Computed values

| Compound | Space group | System | Method | Remark | Result | expt. |
|---|---|---|---|---|---|---|
| hexagonal TiMoCAs | P-6m2, No. 187 | - | PET-OMat-S (machine-learned potential) | - | bulk modulus B_0 195 GPa | - |
| tetragonal KTlH2Br4 | I422, No. 97 | - | DFT-PBEsol | - | ε(0) 14.4 | - |
| MoN2F4 | P-1 | at 4 GPa | vdW-DF2 | doubtful: the gap is so narrow that the bands may be crossed or inverted | calculated VBM–CBM gap 0.05 eV | - |
| hexagonal Zr6CoIn2 | P-62m, No. 189 | - | DFT-PBEsol | - | D(E) averaged from about 0.2 eV below to about 0.2 eV above E_F 1.280 states/eV per atom; isotropic shear modulus μ (Hill approximation) 44.64 GPa; isotropic Young's modulus in the Voigt–Reuss–Hill (VRH) scheme 117.8 GPa; single-crystal elastic constant C11 173.3 GPa; single-crystal elastic constant C12 85.46 GPa; single-crystal elastic constant C13 73.64 GPa | - |
| monoclinic La2Ti2SiO9 | C2/m, No. 12 | - | optB88-vdW | doubtful: it includes the strain energy of another functional's geometry | ΔE_f -3.57 eV atom⁻¹ | - |
| tetragonal MgTaN2 | I41/amd, No. 141 | - | DFT (LDA) | - | D(E) averaged from about 0.2 eV below to about 0.2 eV above E_F 0.212 states/eV per atom | - |
| trigonal Rb6OTe2 | P-3m1, No. 164 | - | PBEsol+D4 | - | atomic volume 35.2 Å³ per atom | - |
| orthorhombic MgAlInS4 | P222, No. 16 | - | DFT-PBEsol | - | ε(0) 8.3 | - |
| trigonal InAl2As2P | P3m1, No. 156 | - | PBEsol0 | - | calculated direct band gap 2.353 eV | - |
| trigonal In4Bi | P-3m1, No. 164 | - | DFT-r2SCAN | - | atomic volume 27.8 Å³ per atom | - |
| rhombohedral SrRuHgH6 | R3m, No. 160 | - | PBEsol+DMFT | - | largest long-lived d-shell local moment in the paramagnetic state 0.057 μ_B; maximum instantaneous local moment of a d shell 1.267 μ_B | - |
| tetragonal HfTiSi | I4/mmm, No. 139 | - | PET-OMat-S (machine-learned potential) | without LO-TO splitting | ω_max(Γ) 340 cm^-1 | - |
| tetragonal TaP (tantalum phosphide) | I41md, No. 109 | -2.4% [001] uniaxial strain | DFT-PBEsol | - | atomic volume 15.3 Å³ per atom | - |
| tetragonal FePt2Hg | P4/mmm, No. 123 | - | WC | - | total magnetic moment per atom 0.93 μB per atom | - |
| D019 MoCo3 | - | - | WC | - | D(E) averaged from about 0.2 eV below to about 0.2 eV above E_F 0.807 states/eV per atom; degree of spin polarisation around E_F -0.78 %; max. atomic spin moment m_s 0.380 μ_B | - |
| tetragonal Ga4AlP5 | I-4, No. 82 | - | PET-OMAD-S (machine-learned potential) | - | lowest zone-centre optic mode frequency (negative when imaginary) 105.6 cm^-1; average lattice thermal conductivity at room temperature 47.32 W m⁻¹ K⁻¹; 300 K lattice thermal conductivity (LTC) transverse to the c axis 47.99 W m⁻¹ K⁻¹; phonon thermal conductivity along the c-axis at room temperature 45.98 W m⁻¹ K⁻¹; mean κ_lat of the monoisotopic crystal at room temperature 48.86 W m⁻¹ K⁻¹ | - |
| CuPt-ordered InGaP2 | R3m, No. 160 | under biaxial strain of +2% in the (10-10) plane | DFT-PBEsol | - | strain-induced change in total energy 7.648 meV per atom; ⟨σ_∥⟩ (tension positive) 2.799 GPa | - |
| tetragonal GePdNi2Si2 | P4mm, No. 99 | - | WC | - | D(E) averaged from about 0.2 eV below to about 0.2 eV above E_F 0.466 states/eV per atom | - |
| Ca2PtCu3 | R-3m | - | DFT-PBEsol | - | bulk modulus B_0 94 GPa | - |
| Ba4PBiO | I4mm | - | rMGGAC | - | calculated VBM–CBM gap 1.09 eV | - |
| hexagonal TiNbSiC | P63mc, No. 186 | - | DFT (LDA) | - | calculated VBM–CBM gap 0.00 eV | - |
| orthorhombic AgGeNO | Pmmn, No. 59 | - | DFT-r2SCAN | - | ΔE_f -0.28 eV atom⁻¹ | - |
| monoclinic SrSnNb2O8 | C2/m, No. 12 | - | DFT (LDA) | doubtful | hole conductivity effective mass (directional harmonic mean) 2.458 m_0 | - |
| wakefieldite (yttrium orthovanadate) | - | - | DFT-PBEsol | - | single-crystal elastic constant C33 316.1 GPa; single-crystal elastic constant C44 45.88 GPa; Poisson's ratio (Voigt–Reuss–Hill average) 0.337; longitudinal acoustic velocity (polycrystalline average) 6.927 km s⁻¹; shear sound speed (polycrystalline) 3.438 km s⁻¹; elastic-constant Debye temperature T_D 486.7 K | C33 = 313.7 GPa (zircon, 300 K, ultrasonic), C44 = 48.3 GPa; YVO4 (I41/amd): Poisson's ratio = 0.33 (single crystal, Nd-doped) |
| tetragonal CsCl2 | I4/mmm, No. 139 | -1% [100] uniaxial strain | optB88-vdW | - | strain-induced change in total energy 0.160 meV per atom; σ_uniaxial (tensile > 0) -0.135 GPa | - |
| rhombohedral ZrSe2 (zirconium diselenide) | R-3m, No. 166 | external pressure of 2 GPa | r2SCAN+D3(BJ) | - | lattice parameter a 3.752 Å; unit-cell parameter c 18.32 Å; ρ 5.557 g/cm³; ⟨d_NN⟩ 2.675 Å; shortest Zr–X distance (X in the first shell) 2.675 Å; longest Zr bond length in the first coordination shell 2.675 Å | ZrSe2 (hexagonal, P-3m1) at ambient pressure: density = 5.48 g/cm³ |
| delafossite silver aluminate | R-3m, No. 166 | strained +3% in shear between [0001] and [11-20] | DFT-PBEsol | - | lowest zone-centre optic mode frequency (negative when imaginary) 99.06 cm^-1; orientationally averaged electronic relative permittivity ε_r,∞ 6.014; long-wavelength index of refraction (isotropic average) 2.452 | - |
| C15 TaV2 | Fd-3m, No. 227 | under biaxial strain of -0.8% in the (111) plane | DFT-HSE06 | - | D(E) averaged from about 0.2 eV below to about 0.2 eV above E_F 1.160 states/eV per atom; strain-induced change in total energy -0.015 meV per atom; ⟨σ_∥⟩ (tension positive) -0.840 GPa | - |
| tetragonal Ti4ZrC4 | I4/m, No. 87 | - | DFT-HSE06 | - | D(E) averaged from about 0.2 eV below to about 0.2 eV above E_F 0.211 states/eV per atom | - |
| CdTe (cadmium telluride) | - | strained +3.38% in shear between [001] and [110] | SCAN | - | strain-induced change in total energy 2.314 meV per atom; shear stress σ_s 0.669 GPa | - |
| orthorhombic MgWO4 (magnesium tungstate) | Cmcm, No. 63 | - | SCAN | - | ΔE_f -2.59 eV atom⁻¹ | MgWO4 (P2/c): formation enthalpy = -1516 kJ/mol (298 K) |
| RbKZn2P2 | P-3m1 | - | DFT-PBEsol | - | ρ 3.567 g/cm³; ⟨d_NN⟩ 2.724 Å; lattice parameter a 4.052 Å; unit-cell parameter c 10.39 Å; mean distance between the phosphorus site and the 3 closest atoms 2.340 Å | - |